- CoRuO2(BO3) (P-1): r2SCAN+U crystal density 5.41 g/cc, formation energy with respect to competing phases 37 meV per atom
- HfNiBi2O6 (R3): r2SCAN+U+rVV10 net spin moment 0.00 μ_B/atom
- Y3Rh2Sb3 (R-3m), (01-15) surface: r2SCAN work function φ 3.49 eV
- MnCo2SiO6 (P-1): r2SCAN+U average volume per atom 10.1 Å³/atom
- K9ZrTi8Te18 (C2): r2SCAN average volume per atom 30.9 Å³/atom
- Ti2MnAl (F-43m), double counting: fixed, bands: pbesol, kelvin: 600: PBEsol+DMFT at 600 K with a fixed double counting magnetic-ion contribution to the states at the poorer edge of the DMFT gap (0 if there is no gap or a wide band sets it) 0.00 %
- NiAuO5N (Cmme): r2SCAN+rVV10 crystal density 5.86 g/cc, formation energy with respect to competing phases 130 meV per atom, cohesive energy per atom 3.88 eV per atom
- Ta3C2O2 (P-3m1): r2SCAN+rVV10 average volume per atom 11.4 Å³/atom
- ordered GeSe0.5S0.5 (P21/m), (100) slab: r2SCAN+rVV10 VBM depth below vacuum 4.96 eV [measured: GeSe0.5S0.5 (alloy, Pnma): ionisation energy = 5.6 eV (XPS)]
- WSc (P4/nmm): r2SCAN (remark: the magnetic order is undecided) maximum on-site magnetic moment 0.61 μB, saturation magnetization 0.24 T, Fermi-level spin polarization magnitude 28 %, energy by which FM order is favored over the best competing order 0.0 meV per magnetic atom
- Co3SiC (Cmcm): PBEsol shear modulus of elasticity 82 GPa, Young's modulus E 221 GPa
- MnBiO4 (I41/amd): HSE06 calculated band gap 2.14 eV